- α-platinum(IV) oxide [P-3m1]: LDA calculated minimum direct band gap 1.860 eV
- rock-salt aluminium nitride, (001) surface plane, 6.1 Å film: PBE calculated minimum direct band gap 3.329 eV; vs measured: AlN (F-43m): smallest direct gap = 5.93 eV (film, spectroscopic ellipsometry)
- Al5P3As2 [R3m], (11-20) surface, 4.0 Å film: PBE calculated minimum direct band gap 2.206 eV
- Cd2STe [P3m1], (11-20) surface, 4.3 Å film: PBE calculated minimum direct band gap 2.443 eV
- HfSnO4 [P21/c], (001) surface, 5.3 Å film: PBE0@PBE calculated minimum direct band gap 4.999 eV
- YAlO3 [R-3c], (11-20) surface, 8.0 Å film: LDA calculated minimum direct band gap 3.751 eV
- ordered Ga0.5Al0.5N [Pmn21], (100) surface plane, 9.4 Å film: HSE06@PBE calculated minimum direct band gap 3.746 eV
- ordered In0.5Ga0.5As, slab model of the (100) surface, about 12 Å thick ({11-20} on the underlying hexagonal axes): HSE06 calculated minimum direct band gap 1.639 eV
- ε-Bi2O3 [Pccn], (001) surface, 11.2 Å film: GLLB-SC calculated minimum direct band gap 3.378 eV; vs measured: bulk Bi2O3 (β, tetragonal, P-421c): band gap = 2.58 eV
- SnGeSeTe [R3m], (11-20) surface plane, 6.4 Å film: HSE06@PBE calculated minimum direct band gap 1.302 eV
- cristobalite-type germanium oxide [P41212], (001) surface plane, 7.3 Å film: revPBE calculated minimum direct band gap 2.298 eV; vs measured: bulk GeO2 (rutile, P42/mnm): band gap = 4.68 eV (10 K, optical absorption)
- Ga2AlSb3 [P3m1]: HSE06@PBE calculated minimum direct band gap 0.854 eV
- thallous chloride (TlCl) [Fm-3m], (001) surface plane, 13.1 Å film: PBEsol calculated minimum direct band gap 2.884 eV; vs measured: bulk TlCl (CsCl structure, Pm-3m): smallest direct gap = 3.41 eV (4.2 K, X6+ to X6-)
- HfZrSnSe6 [Cm], ultrathin sheet, 1 layer: PBE+D3(BJ) calculated minimum direct band gap 0.881 eV
- InGaSSe [R3m], ultrathin sheet, 1 layer: PBE0 calculated minimum direct band gap 3.576 eV
- InAl2P3 [Cmc21], (100) surface plane, 6.0 Å film: rev-vdW-DF2 calculated minimum direct band gap 1.658 eV
- 6H-zinc(II) sulfide, (10-10) surface plane, 10.9 Å film: HSE06@PBE calculated minimum direct band gap 2.098 eV; vs measured: bulk ZnS (6H, P63mc): band gap = 3.84 eV
- InGaSeTe [R3m], ultrathin sheet, 1 layer: PBE+D3(BJ) calculated minimum direct band gap 0.434 eV
- ScSbSTe2 [Cm], sheet, 1 layer: PBE calculated minimum direct band gap 0.532 eV
- SnSi3 [P3m1], (11-20) surface, 4.1 Å film, hydrogen-capped: PBE calculated minimum direct band gap 2.967 eV
- ordered AlP0.5As0.5 [P3m1], (11-20) surface plane, 11.8 Å film: PBEsol calculated minimum direct band gap 1.553 eV
- rock-salt lead sulphide, (110) surface plane, 4.2 Å film: PBE calculated minimum direct band gap 1.948 eV; vs measured: bulk PbS (rocksalt, Fm-3m): smallest direct gap = 0.41 eV (300 K)
- CsCl-type caesium iodide: PBEsol calculated minimum direct band gap 3.616 eV; vs measured: band gap = 6.4 eV
- ordered Si0.5Ge0.5 [P3m1]: HSE06@PBE calculated minimum direct band gap 1.336 eV